Calculations on Hg2Be3S2Se3 (R3m) with DFT-PBEsol yield a mean atomic volume of 20 Å³ per atom. With DFT-PBEsol, we obtain for BiNbO4 (P-4m2) a hole effective mass (harmonic mean over directions) of 0.754 mₑ. Calculations on Mg₂GeZnS₄ (P4mm) with PET-OMAD-S (machine-learned potential) yield a min. optical phonon freq. at Γ (imag. as negative) of 35.24 cm⁻¹. With DFT-PBEsol, we obtain for Ca<sub>3</sub>Pb (Pm-3m) (-1% equibiaxial strain in (110)) (remark: doubtful: the average over energy may be far from the value at the Fermi level itself, and can even change the other way) a DOS near E<sub>F</sub> (about ±0.2 eV) of 0.605 states/eV per atom and an average electron speed at the Fermi level of 1.823 10⁵ m/s. With PET-OMAD-S (machine-learned potential), we obtain for ZnGePAs (R3m) (+1% equibiaxial strain in (0001)) an E<sub>strained</sub> − E<sub>unstrained</sub> of 1.809 meV/atom and an avg. in-plane stress (+ = tension) of 1.355 GPa. Calculations on In4AlN2As3 (C2) with LAK yield a calculated bandgap energy of 0.3 eV. With HSE06@PBE, we obtain for InGaO<sub>3</sub> (R32) a calculated bandgap energy of 3.2 eV. When InGaO3 (β-Ga2O3 type, C2/m) is measured, the band gap is 3.3 eV (approximate). With DFT (LDA), we obtain for TiMo<sub>7</sub> (C2/m) a mean atomic volume of 15 Å³ per atom. Calculations on a free-standing 2D crystal of PbNb<sub>2</sub>S<sub>6</sub> with DFT-PBE (remark: doubtful) yield a DOS near E<sub>F</sub> (about ±0.2 eV) of 0.279 states/eV per atom. With MACE-MPA-0 (machine-learned potential), we obtain for SrAg<sub>4</sub>PbO<sub>4</sub> (C2) (+1.5% equibiaxial strain in (010)) a mean atomic volume of 19 Å³ per atom. Calculations on BaCO3 (R3m) with DFT-r2SCAN yield a min. optical phonon freq. at Γ (imag. as negative) of 154.4 cm⁻¹. With RPBE, we obtain for NaLaZr2O6 (Pmm2) (at 9 GPa) a calculated bandgap energy of 3.5 eV. Calculations on CuBiSCl<sub>2</sub> (Cmcm) (-1% [100] uniaxial strain) with DFT (LDA) (remark: doubtful) yield a hole effective mass (harmonic mean over directions) of 0.994 mₑ. With DFT-PBE, we obtain for Zr2Ag (Fmmm) a lattice constant a of 4.601 Å, a lattice parameter b of 4.608 Å, a c of 12.11 Å, a mass density of 7.512 g cm⁻³ and an average nearest-neighbour interatomic distance of 3.033 Å. With DFT-PBEsol, we obtain for H<sub>2</sub>CdSnO<sub>4</sub> (Pm) (remark: doubtful) a hole effective mass (harmonic mean over directions) of 1.986 mₑ. Calculations on TlAlH4 (I-4m2) with vdW-DF2 yield a calculated bandgap energy of 2.7 eV. Calculations on kesterite-type Cu<sub>2</sub>ZnGeTe<sub>4</sub> (+0.8% equibiaxial strain in (001)) with MACE-MPA-0 (machine-learned potential) yield a mean atomic volume of 29 Å³ per atom. With MACE-MPA-0 (machine-learned potential), we obtain for TiV<sub>2</sub>TaO<sub>8</sub> (Pm) a Hill shear modulus of 35.99 GPa and a Young's modulus (Voigt–Reuss–Hill average) of 100.7 GPa. With DFT-PBEsol, we obtain for ZrMoN2 (P-6m2) a DOS near E<sub>F</sub> (about ±0.2 eV) of 0.274 states/eV per atom. With PET-OMAD-S (machine-learned potential), we obtain for LiGaSe2 (R3m) a mean atomic volume of 23 Å³ per atom. In experiments on LiGaSe2 (Pna21), the volume is 22.98 Å³/atom (diffraction). With DFT (LDA), we obtain for merenskyite (palladium ditelluride) a DOS near E<sub>F</sub> (about ±0.2 eV) of 0.449 states/eV per atom and an average electron speed at the Fermi level of 7.232 10⁵ m/s. With DFT-PBEsol, we obtain for ScVSiGe (Pmc2<sub>1</sub>) a lattice constant a of 3.694 Å, a lattice parameter b of 5.066 Å, a c of 6.667 Å, a mass density of 5.232 g cm⁻³ and an average nearest-neighbour interatomic distance of 2.518 Å. With DFT-PBE, we obtain for Li<sub>4</sub>CoF<sub>7</sub> (F-43m) (remark: doubtful: the cell's symmetry or starting geometry may have kept it from a lower structure) a calculated bandgap energy of 0.0 eV. Calculations on Mg<sub>3</sub>Zn<sub>3</sub>TeS<sub>2</sub>Se<sub>3</sub> (P31m) with GLLB-SC yield a m<sub>e</sub>* of 0.17 mₑ.